Computed values

GeSiC2 (R3m), P = 3 GPa
functional: PBE+D3(BJ)
dilatation ΔV/V: -22.71 %

Pr5Co2In4 (Pbam)
functional: DFT-PBE
V/N: 26 Å^3/atom

Sr2HfZrO6 (P4/mmm)
functional: DFT-PBE
remark: doubtful: it includes the strain energy of another functional's geometry
ΔH_f: -3.3 eV per atom

indium(III) antimonide (P4/nmm)
functional: PBE+D3(BJ)
V/N: 28 Å^3/atom
experiment: InSb (F-43m): volume 34.12 Å³/atom (diffraction)

TaCu (P-6m2)
functional: DFT-PBEsol
V/N: 15 Å^3/atom

Li3Ag (Fm-3m)
functional: WC
density of electronic states g(E) within roughly 0.2 eV on either side of the Fermi level: 0.384 states/eV per atom
Fermi-surface average of v_F: 7.346 10⁵ m/s

HfZr2O6 (P-3m1)
functional: DFT-r2SCAN
V/N: 11 Å^3/atom

silver(I) chloride (Pm-3m)
functional: DFT-PBE
V/N: 20 Å^3/atom
experiment: AgCl (Fm-3m): volume 21.33 Å³/atom (diffraction)

LaFe3In6 (Pmmn)
functional: DFT-PBE
unit cell dimension a: 4.439 Å
cell parameter along the b axis: 7.702 Å
lattice parameter c: 12.48 Å

GeSi3C4 (Cm)
functional: DFT-PBEsol
shortest Si nearest-neighbour distance: 1.873 Å
distance from Si to its farthest first-shell neighbor: 1.923 Å

RbLaO2 (R-3m)
functional: DFT-PBE
orientationally averaged effective hole mass (harmonic average): 1.164 m₀

AsTaO4 (Cmmm)
functional: DFT-PBE
remark: doubtful: it includes the strain energy of another functional's geometry
ΔH_f: -1.9 eV per atom

rutile vanadium dioxide (P4_2/mnm), -0.5% equibiaxial strain in (001)
functional: PET-OMAD-S (machine-learned potential)
E_strain: 0.678 meV per atom
mean in-plane stress σ_∥ (positive = tensile): -2.331 GPa

InGa3N3Sb (P3m1)
functional: DFT-r2SCAN
density of electronic states g(E) within roughly 0.2 eV on either side of the Fermi level: 0.120 states/eV per atom

bcc iron (Im-3m), +1% equibiaxial strain in (001)
functional: revTPSS
V/N: 11 Å^3/atom
experiment: unstrained Fe (Im-3m): volume 11.84 Å³/atom (diffraction)

TiZn (R-3m)
functional: DFT-r2SCAN
density of electronic states g(E) within roughly 0.2 eV on either side of the Fermi level: 0.644 states/eV per atom
Fermi-surface average of v_F: 3.751 10⁵ m/s

chalcopyrite copper gallium selenide (I-42d), -1.2% equibiaxial strain in (001)
functional: MACE-MPA-0 (machine-learned potential)
V/N: 22 Å^3/atom
experiment: unstrained CuGaSe2 (I-42d): volume 21.76 Å³/atom (293 K, diffraction)

HfSnTe4 (I-4), +2.4% biaxial strain in the (001) plane, other dimensions held
functional: PBE0@PBE
computed band gap: 1.6 eV

MnVAs2Br2 (Pm), at 1 GPa
functional: DFT-PBEsol
unit cell dimension a: 5.712 Å
cell parameter along the b axis: 3.412 Å
lattice parameter c: 6.051 Å
density ρ: 5.851 g/cm3
avg. NN distance r_NN: 2.426 Å
shortest As nearest-neighbour distance: 2.355 Å

MgCdZn2Se4 (P3m1)
functional: SevenNet-l3i5 (machine-learned potential)
frequency of the lowest Γ-point optical mode (negative values denote imaginary frequencies): 32.02 cm-1

PbMn4SeTe4 (R3m)
functional: DFT-PBEsol
density ρ: 5.407 g/cm3
avg. NN distance r_NN: 2.670 Å
unit cell dimension a: 4.349 Å
lattice parameter c: 57.18 Å
Mn-site bond length averaged over the 4 nearest neighbours: 2.655 Å

wurtzite gallium(III) arsenide
functional: DFT-PBE
electron effective mass: 0.03 m₀
experiment: GaAs (phase not stated): electron mass 0.067 m_e (zone centre)

anatase (titania), +1% equibiaxial strain in (001)
functional: GFN1-xTB (tight binding)
V/N: 10 Å^3/atom
experiment: unstrained TiO2 (I41/amd): volume 11.35 Å³/atom (298 K, diffraction)

white tin (tin)
functional: DFT-PBE
density of electronic states g(E) within roughly 0.2 eV on either side of the Fermi level: 0.466 states/eV per atom
Fermi-surface average of v_F: 12.95 10⁵ m/s
ħω_p (directional average): 9.269 eV
intraband plasma frequency ω_p (E ∥ ab): 9.549 eV
ħω_p,c: 8.682 eV
direction-averaged ρλ: 8.261 10⁻¹⁶ Ω m²